With r²SCAN, we obtain for Mn2SiGe (space group P21, monoclinic) (biaxially strained by -0.8% in the (001) plane) an electronic density of states near the Fermi level (within about 0.2 eV) of 0.342 states/eV per atom, an electron spin polarization in an energy window around E_F of -34.35 % and a maximum local spin moment of 2.405 Bohr magnetons.
Calculations on cesium scandium chloride (Cs2ScCl5) (space group P4/mmm, tetragonal) with PBEsol yield a G_H of 7.32 GPa, a Young's modulus E in the Hill approximation of 18.37 GPa, an elastic stiffness c11 of 20.17 GPa, an elastic stiffness c12 of 2.16 GPa and an elastic stiffness c13 of 6.97 GPa.
With vdW-DF-cx, we obtain for C11b NbSi2 (strained +6.75% in shear between [100] and [001]) an electronic density of states near the Fermi level (within about 0.2 eV) of 0.337 states/eV per atom, a mean Fermi speed of 6.448 10⁵ m/s, an energy difference ΔE with respect to the unstrained lattice of 37.97 meV atom⁻¹ and a shear stress σ_s of 12.10 GPa.
Calculations on RbLiPbF6 (space group P312) with PET-MAD-S 1.6 (machine-learned potential) yield an elastic stiffness c44 of 14.13 GPa, a VRH Poisson's ratio of 0.302, an aggregate compressional wave velocity V_P of 3.141 km s⁻¹, a v_t (polycrystal) of 1.673 km s⁻¹ and an elastic Debye temperature θ_D of 213.6 K.
Calculations on Pd10SeS7 (space group P1, triclinic) (uniaxial strain ε = -1% along [010]) with PBEsol yield a volume of 16.5 Å³/atom.
Calculations on MgSb4O8 (space group P-1, triclinic) with PBEsol yield a formation energy per atom of -1.50 eV per atom.
Calculations on K4Ca4AsP3 (space group P-1, triclinic) with PBEsol yield a volume of 31.0 Å³/atom.
Calculations on yttrium manganese carbide (YMnC2) (space group Cmcm, orthorhombic) (spiral magnetic structure, 90° turn angle) with r²SCAN (remark: doubtful) yield a volume of 12.1 Å³/atom.
Calculations on HfPtNi2Al4 (space group R3m) with HSE06 yield a volume of 14.6 Å³/atom.
Calculations on intermetallic Mn2CoGa3 (space group P4/mmm, tetragonal) with PET-OMat-S (machine-learned potential) yield a formation energy per atom of -0.18 eV per atom.
With HSE06, we obtain for SrAsH (space group R3m, rhombohedral) ((0001) biaxial strain, ε_∥ = +1.5%, ε_⊥ = 0) a calculated lowest direct band-gap energy E_dir of 2.352 eV, a hole eff. mass (directional harmonic avg.) of 0.276 m_e, a 50th-percentile optical transition energy of 5.274 eV, an energy difference ΔE with respect to the unstrained lattice of 2.567 meV atom⁻¹ and a direction-averaged in-plane stress σ_ip (positive for tension) of 1.271 GPa.
Calculations on HfTiGe2O8 (space group I-4) with DD-PBE0 yield a strong-absorption onset (α = 10 μm⁻¹) of 4.412 eV, a reflectance R at λ = 589 nm of 13.64 %, a refractive index at 589 nm of 2.171, a k at 589 nm of 0.000, a refractive index at 193 nm of 2.594 and a k at 193 nm of 0.814.
Calculations on tantalum niobium arsenide (TaNbAs2) (space group Cm, monoclinic) with PET-OMAD-S (machine-learned potential) yield a lowest zone-center optical phonon frequency (negative if imaginary) of 71.64 cm-1.
Calculations on In2Al5P5Sb2 (space group R3m) with r²SCAN yield a hole eff. mass (directional harmonic avg.) of 0.304 m_e.
Calculations on intermetallic Fe3Pt (space group Pm-3n, cubic) (↑↑↓) with PBEsol+SOC yield an electronic density of states near the Fermi level (within about 0.2 eV) of 1.144 states/eV per atom, a maximum local spin moment of 2.650 Bohr magnetons, a maximum absolute local orbital moment of 0.083 Bohr magnetons and an energy relative to the FM-initialized state of 141.5 meV per Fe atom. Experiment gives Fe3Pt (Pm-3m) an ordered moment of 2.7 μB (for Fe).
Calculations on intermetallic Pd2Au3CoIn3 (space group P-62m, hexagonal) (5 GPa) with PBEsol+SOC yield a magnetization M of 0.16 Bohr magnetons per atom.